Simulation summary

* HgGeSe (Pmn2₁, #31), (100)-oriented surface, 7.8 Å thick film: HSE electron affinity 4.05 eV
* PtMn₃Nb₂ (R3̄m, #166), neutral point defect Mn_Pt, supercell size: 24 atoms: GGA-PBEsol (remark: doubtful) net spin moment of the cell 1.581 μB
* ordered Ba₀.₇₅Sr₀.₂₅, slab model of the (001) surface, ~14 Å slab cut parallel to {110} of the cubic parent structure, with Ca occupying the outermost Ba sites: HSE calculated band gap 0.00 eV
* M-TaYO₄, point defect Sn_Ta, substitution level 1/4: optPBE-vdW (remark: doubtful: it includes the strain energy of another functional's geometry) substitution energy 7.00 eV
* CrPS₄ (C2/m, #12): r²SCAN calculated widest gap near the Fermi level 1.266 eV, calculated gap between filled and empty levels 1.266 eV [observed: optical gap = 1.4 eV (optical absorption edge)]
* IrMg₂Si₂ (P4/mbm, #127), neutral point defect Siᵢ, 40-atom cell, chemical potentials of the pure elements: GGA-PBEsol formation energy 0.36 eV
* Al₅As₂P₂Sb (Imm2, #44): GGA-PBEsol (remark: doubtful) electron effective mass 0.32 m_e
* MnLiKCl₆ (P312, #149), (112̄0)-oriented surface, 12.5 Å thick film: GGA-PBEsol surface energy 0.28 J/m2